We ran HISS on rhombohedral Ga5PAs3Sb (R3m) (+0.75% [11-20] uniaxial strain) and found that its cell volume per atom is 23 Å³ per atom.

We ran rVV10 on trigonal titanium tin tantalum selenide (TiSnTaSe6) (P3m1) (under biaxial strain of -2% in the (10-10) plane) and found that its cell volume per atom is 23 Å³ per atom.

When K3ScV2O8 (P-3m1) is calculated with HSE, the cell volume per atom is 15 Å³ per atom. Experimentally, it has a volume of 15.36 Å³/atom (293 K, diffraction).

When triclinic gallium sulfide (GaS2) (P1) is calculated with r²SCAN, the cell volume per atom is 23 Å³ per atom.

We ran LDA on rhombohedral Mg2NBr (R-3m) and found that its cell volume per atom is 15 Å³ per atom.

When tetragonal CaCo2SiSb (I4mm) (under biaxial strain of -1.2% in the (001) plane) is calculated with MACE-MPA-0 (machine-learned potential), the cell volume per atom is 17 Å³ per atom.

We ran HISS on orthorhombic NbW2C2N (Amm2) and found that its cell volume per atom is 10 Å³ per atom.

We ran r²SCAN on tetragonal CaYPt2 intermetallic (P4/mmm) (+1.5% [001] uniaxial strain) and found that its cell volume per atom is 21 Å³ per atom.

When monoclinic Ni3Sn4 intermetallic (C2/m) (at 5 gigapascals) is calculated with GGA-PBEsol, the cell volume per atom is 17 Å³ per atom. In the lab, Ni3Sn4 (C2/m) at ambient pressure shows a volume of 17.86 Å³/atom (diffraction).

When trigonal Ru3AlNi2 intermetallic (P3m1) is calculated with HSE, the cell volume per atom is 13 Å³ per atom.

When tetragonal dilithium peroxide (P42/mnm) (under biaxial strain of -3% in the (001) plane) is calculated with GGA-PBEsol, the cell volume per atom is 9 Å³ per atom. In experiments on unstrained LiO (P63/mmc), the volume is 8.37 Å³/atom (diffraction).

We ran r²SCAN on orthorhombic hafnium germanate (Cmmm) and found that its cell volume per atom is 11 Å³ per atom. Experiment gives HfGeO4 (I41/a) a volume of 10.34 Å³/atom (diffraction).

When tetragonal Zr2Ag3 intermetallic (P4/nmm) (under biaxial strain of -1% in the (100) plane) is calculated with GGA-PBEsol, the cell volume per atom is 19 Å³ per atom.

When tetragonal TiNbMoZn intermetallic (P4mm) (-2% [001] uniaxial strain) is calculated with rVV10, the cell volume per atom is 16 Å³ per atom.

When monoclinic Sr2MnMgO2Se2 (Cm) is calculated with HSE, the cell volume per atom is 22 Å³ per atom.

When hexagonal ordered W0.25Mo0.75Ru (P-6m2) is calculated with MACE-MPA-0 (machine-learned potential), the cell volume per atom is 15 Å³ per atom.

We ran rVV10 on monoclinic magnesium telluride (C2/m) and found that its cell volume per atom is 33 Å³ per atom. In experiments on MgTe (P63mc), the volume is 32.42 Å³/atom (diffraction).

We ran BEEF-vdW on rhombohedral SrNiAuGa intermetallic (R3m) and found that its cell volume per atom is 22 Å³ per atom.

We ran r²SCAN on SrGaB2O6 (R-3) and found that its cell volume per atom is 11 Å³ per atom.

We ran MACE-MPA-0 (machine-learned potential) on orthorhombic La2Ni2O3N (Fmmm) and found that its cell volume per atom is 14 Å³ per atom.

We ran GGA-PBEsol on monoclinic Pd5Sn intermetallic (C2/m) and found that its cell volume per atom is 15 Å³ per atom.

When rhombohedral La2Ge2Se (R-3m) (at 2 gigapascals) is calculated with LDA, the cell volume per atom is 24 Å³ per atom.

When L12 PdCu3 is calculated with LDA, the cell volume per atom is 12 Å³ per atom. Experiment gives it a volume of 12.56 Å³/atom (diffraction).

When Mg2HgZnTe3S (Cm) is calculated with GGA-PBEsol, the cell volume per atom is 29 Å³ per atom.